According to DFT-r2SCAN, thiospinel CuTi2S4 in Fd-3m (+1% biaxial strain in the (001) plane) has a mean atomic volume of 17.9 Å3/atom. Measurements on unstrained CuTi2S4 (Fd-3m) find a volume of 17.89 Å³/atom (293 K, diffraction).